{"formula": "B2 VRu", "sg": "Pm-3m", "case": "+2% biaxial strain in the (110) plane", "xc": "r2SCAN meta-GGA", "DOS within ~0.2 eV of E_F [states/eV per atom]": 1.613, "avg. Fermi velocity v_F [10⁵ m/s]": 3.017, "strain energy per atom [meV per atom]": 12.53, "mean in-plane stress σ_∥ (positive = tensile) [GPa]": 7.160}
{"formula": "NaLuO2", "sg": "P63/mmc", "case": "+1% uniaxial strain along [1-100]", "xc": "r2SCAN meta-GGA", "cell length a [Å]": 3.330, "lattice parameter c [Å]": 11.16, "mass per unit volume [g/cc]": 7.170, "avg. NN distance r_NN [Å]": 2.304, "d_min(O–first shell) [Å]": 2.235, "maximum first-shell bond length around oxygen [Å]": 2.538}
{"formula": "FeAlGa", "sg": "Fdd2", "xc": "r2SCAN+rVV10", "average volume per atom [Å³ per atom]": 12}
{"formula": "Co4AlSi3", "sg": "Im-3m", "xc": "LDA (VWN)", "DOS within ~0.4 eV of E_F [states/eV per atom]": 0.660, "spin polarisation near the Fermi level [%]": -22.98, "maximum local spin moment [Bohr magnetons]": 0.514}
{"formula": "ordered Sn0.5Ge0.4Si0.1", "sg": "Imm2", "case": "at 4 GPa", "xc": "DFT (PBEsol)", "remark": "without LO-TO splitting", "highest optical phonon frequency at Γ [cm⁻¹]": 356}
{"formula": "NaCl2", "sg": "I4/mmm", "xc": "r2SCAN+D4", "ε_s": 6}
{"formula": "WS2 (tungsten(IV) sulfide)", "sg": "R-3m", "xc": "r2SCAN+rVV10", "average volume per atom [Å³ per atom]": 18, "measured": "WS2 (R3m): volume 17.74 Å³/atom (diffraction)"}
{"formula": "RbAlAsH", "sg": "P3m1", "xc": "DFT (PBEsol)", "electron band mass [m₀]": 0.17}
{"formula": "Zr2ZnGa5", "sg": "Cmmm", "xc": "HISS+SOC", "computed bandgap energy [eV]": 0.0}
{"formula": "YCu4Ag", "sg": "F-43m", "xc": "PET-OMat-S (machine-learned potential)", "polycrystalline P-wave velocity [km/s]": 4.110, "transverse acoustic velocity v_T in polycrystalline form [km/s]": 1.922, "Debye temperature (elastic) [K]": 260.2, "measured": "Debye temperature 294 K (calorimetric, relaxation calorimetry)"}
{"formula": "ordered Mg0.4Hg0.2Zn0.4Se", "sg": "I-4m2", "case": "at 2 GPa", "xc": "PET-MAD-S 1.6+D3(BJ) (machine-learned potential)", "average volume per atom [Å³ per atom]": 24}
{"formula": "BaMgAg2Ga", "sg": "Imm2", "xc": "PET-MAD-S 1.6 (machine-learned potential)", "remark": "doubtful: it relaxed to a cell whose proportions differ from the given one's by over 8%", "G_H [GPa]": 14.88, "VRH Young's modulus [GPa]": 40.40, "Poisson's ratio (Voigt–Reuss–Hill average)": 0.357, "polycrystalline P-wave velocity [km/s]": 3.342, "transverse acoustic velocity v_T in polycrystalline form [km/s]": 1.575, "Debye temperature (elastic) [K]": 181.1}